According to DFT (r2SCAN), hexagonal Sc5HfGa3 (P63/mcm, no. 193) has a volume per atom of 20.1 Å³ per atom.

According to r2SCAN+rVV10, monoclinic K3Cu2PuCl9 (C2/m, no. 12) has a volume per atom of 25.7 Å³ per atom.

At the DFT (r2SCAN) level, hexagonal Sc4SnC2As (P-6m2, no. 187) shows a volume per atom of 17.3 Å³ per atom.

According to DFT (r2SCAN), monoclinic K3CdF6 (P21/c, no. 14) has a volume per atom of 17.9 Å³ per atom.

At the DFT (r2SCAN) level, trigonal Ca3Pt2 (P-3m1, no. 164) shows a volume per atom of 25.0 Å³ per atom.

At the DFT (r2SCAN) level, tetragonal FePd5Se (P4/mmm, no. 123) shows a volume per atom of 15.7 Å³ per atom.

At the DFT (r2SCAN) level, NdAl2Ge2 (P-3m1) shows a volume per atom of 21.7 Å³ per atom. Experimentally, it has a volume of 21.57 Å³/atom (diffraction).

According to DFT (r2SCAN), orthorhombic YbAg (Pnma, no. 62) has a volume per atom of 25.2 Å³ per atom. Experiment gives it a volume of 26.72 Å³/atom (diffraction).

According to DFT (r2SCAN), orthorhombic lithium bismuthate (Pccn, no. 56) has a volume per atom of 11.8 Å³ per atom.

According to DFT (r2SCAN), orthorhombic LiRhSnO4 (Imma, no. 74) has a volume per atom of 11.7 Å³ per atom.

According to DFT (r2SCAN), rhombohedral Ti6SnN (R-3m, no. 166) has a volume per atom of 16.1 Å³ per atom.

At the DFT (r2SCAN) level, VAg2Au8 (P-1) shows a volume per atom of 17.3 Å³ per atom.